Computed values

With r²SCAN+D3(BJ)-ATM, we obtain for GeMgN₂ in I-42d, no. 122 a calculated bandgap of 3.24 eV. Experiment gives GeMgN2 (Pna21) a band gap of 4.28 eV (film, optical transmittance).